First-principles data

Experiment gives bulk LiAg3Ru2O6 (C2/m) a band gap of 0.1 eV (powder, optical conductivity).
Q: What does HSE12 give for a (010)-oriented surface of LiAg<sub>3</sub>Ru<sub>2</sub>O<sub>6</sub> (No. 12) (t<sub>film</sub> = 13.3 Å)?
A: The calculated band gap is 0.00 eV.

Task: estimate the DFT (PBEsol) result for TiTa<sub>2</sub>NbO<sub>8</sub> (No. 25).
Answer: density of states within about 0.4 eV of the Fermi level 0.246 states/eV per atom

Q: What does LDA (VWN) give for Ag<sub>4</sub>Cu (No. 123)?
A: The density of states within about 0.2 eV of the Fermi level is 0.284 states/eV per atom.

Q: What does DFT (PBEsol) give for the (010) surface of La2ZnRhO6 (P21/c) (8.5 Å film)?
A: The density of states within about 0.2 eV of the Fermi level is 0.459 states/eV per atom, the spin polarisation near the Fermi level is -67.71 % and the largest spin moment on one atom is 0.498 μB.

Task: estimate the r2SCAN+rVV10 result for a (11-20)-oriented surface of LaCu<sub>2</sub>InO<sub>4</sub> (No. 164) (t<sub>film</sub> = 7.2 Å).
Answer: calculated band gap 0.96 eV

Q: What does rMS-RPBEl give for Hg replacing Au (Hg<sub>Au</sub>) in CaAu<sub>2</sub>In (No. 225) (substitution level 1/16)?
A: The density of states within about 0.4 eV of the Fermi level is 0.357 states/eV per atom.

Q: What does r2SCAN meta-GGA give for the (001) surface of Hf2CrN3 (Immm) (9.2 Å film)?
A: The mean distance to the nearest neighbour is 2.141 Å, the distance between the film's outermost nuclei is 7.763 Å and the shortest distance between two atoms is 2.032 Å.

Q: What does HSE06 hybrid DFT give for neutral antisite W on the Nb sublattice (W<sub>Nb</sub>) in NbWGeSi<sub>3</sub> (No. 99) (supercell size: 24 atoms, reference: pure elements) (remark: doubtful: it includes the strain energy of another functional's geometry)?
A: The formation energy is 0.76 eV.

Task: estimate the PET-OMat-S (machine-learned potential) result for Be<sub>2</sub>ZnHgS<sub>4</sub> (No. 6).
Answer: transverse speed of sound in a polycrystal 2.835 km/s and elastic Debye temperature 356.2 K

Q: What does r2SCAN+D3(BJ)+SOC give for VMo<sub>3</sub>Ga<sub>2</sub>C<sub>2</sub> (No. 156)?
A: The density of states within about 0.4 eV of the Fermi level is 0.567 states/eV per atom.

Task: estimate the r2SCAN meta-GGA result for Mn replacing Zn (Mn<sub>Zn</sub>) (site 1 of 2) in Cd<sub>3</sub>ZnS<sub>4</sub> (No. 156) (substitution level 1/6).
Answer: substitution energy -0.43 eV

Q: What does r2SCAN meta-GGA give for Hf replacing vanadium (Hf<sub>V</sub>) in K<sub>2</sub>VFCl<sub>4</sub> (No. 123) (substitution level 1/4)?
A: The density of states within about 0.4 eV of the Fermi level is 0.244 states/eV per atom, the spin polarisation near the Fermi level is 100 %, the net spin moment of the cell is 7 μB and the largest spin moment on one atom is 1.893 μB.

Task: estimate the DFT (PBEsol) result for KSeO<sub>4</sub> (No. 2).
Answer: electron effective mass 1.39 m_e

Task: estimate the DFT-LDA result for a (100)-oriented surface of Ga<sub>2</sub>Al<sub>5</sub>N<sub>7</sub> (No. 12) (t<sub>film</sub> = 9.1 Å) (remark: doubtful: it includes the strain energy of another functional's geometry).
Answer: surface energy 1.98 J/m2

Task: estimate the vdW-DF2 result for atokite (Pd<sub>3</sub>Sn).
Answer: calculated gap between filled and empty levels 0.000 eV

Q: What does HSE06 hybrid DFT give for a neutral Ca interstitial in SrCaAuAl (Amm2) (24-atom cell, from the pure elements) (remark: doubtful: it includes the strain energy of another functional's geometry)?
A: The formation energy is 1.66 eV.

In experiments on Ga0.5In0.5As (alloy, F-43m), the band gap is 0.75 eV.
Task: estimate the GW (G0W0@HSE06) result for InGaAs<sub>2</sub> (No. 25).
Answer: calculated widest gap near the Fermi level 0.813 eV and calculated gap between filled and empty levels 0.813 eV

Q: What does r2SCAN meta-GGA give for the (010) surface of BaBi2O6 (Fddd) (6.1 Å film)?
A: The ionization potential is 6.42 eV.

Task: estimate the r2SCAN meta-GGA result for a slab model of the (101) surface of Fe<sub>3</sub>Pt<sub>2</sub>Pd (film thickness ca. 10 Å, Miller indices {301} referred to the underlying tetragonal lattice).
Answer: work function 4.53 eV

Q: What does DFT (PBEsol) give for a (010)-oriented surface of La<sub>6</sub>GeTe<sub>3</sub>S<sub>2</sub> (No. 12) (t<sub>film</sub> = 12.9 Å)?
A: The density of states within about 0.2 eV of the Fermi level is 0.539 states/eV per atom.

Measurements on bulk Al2Se3 (α) find a band gap of 3.1 eV.
Q: What does HSE03 give for a (110)-oriented surface of Al<sub>2</sub>Se<sub>3</sub> (No. 44) (t<sub>film</sub> = 7.3 Å)?
A: The calculated band gap is 3.19 eV.

Task: estimate the rMS-RPBEl result for Pb replacing Hf (Pb<sub>Hf</sub>) (next to 2 C and 4 N) in Hf<sub>3</sub>CN<sub>2</sub> (No. 123) (substitution level 1/24).
Answer: density of states within about 0.4 eV of the Fermi level 0.247 states/eV per atom

Task: estimate the DFT (PBEsol) result for a neutral Eu vacancy in EuHg (Pm-3m) (32-atom cell).
Answer: spin polarisation near the Fermi level 79.02 %, net spin moment of the cell 105.5 μB and largest spin moment on one atom 6.851 μB

Task: estimate the DFT (PBEsol) result for Mn<sub>3</sub>Si<sub>2</sub> (No. 166).
Answer: magnetic moment 0.58 μB/atom

Task: estimate the PET-OMat-S (machine-learned potential) result for ZrTi2NiSi4 (Pm).
Answer: bulk modulus 140 GPa

Task: estimate the WC result for a (010)-oriented surface of Mg<sub>2</sub>MnGaN<sub>4</sub> (No. 31) (t<sub>film</sub> = 11.4 Å) (remark: doubtful).
Answer: work function 2.86 eV

Q: What does HSE06+D3(BJ) give for Y6S3Te2Se4 (P1) (remark: doubtful: it includes the strain energy of another functional's geometry)?
A: The energy of mixing from Y2SSe2 and Y2STe2 in the R3m structure is 14.62 meV/atom.

Task: estimate the MACE-MPA-0 (machine-learned potential) result for a neutral B vacancy in Ba3Rh7B2 (C2/m) (36-atom cell, from the pure elements).
Answer: formation energy 2.56 eV

Task: estimate the r2SCAN meta-GGA result for a (010)-oriented surface of BaMgO<sub>2</sub> (No. 62) (t<sub>film</sub> = 5.2 Å).
Answer: electron affinity 1.41 eV

Task: estimate the r2SCAN+D3(BJ)-ATM result for P replacing Sn (P<sub>Sn</sub>) in scrutinyite-type SnO<sub>2</sub> (substitution level 1/8).
Answer: substitution energy 2.20 eV

Task: estimate the r2SCAN+rVV10 result for a (001)-oriented surface of Ni<sub>8</sub>Sb (No. 139) (t<sub>film</sub> = 7.2 Å).
Answer: work function 4.94 eV

Task: estimate the DFT (PBEsol) result for a neutral Te vacancy (V<sub>Te</sub>) (3-fold site) in Ba<sub>2</sub>NiTe<sub>4</sub>O<sub>10</sub>Cl<sub>2</sub> (No. 2) (supercell size: 38 atoms, reference: pure elements).
Answer: formation energy 5.34 eV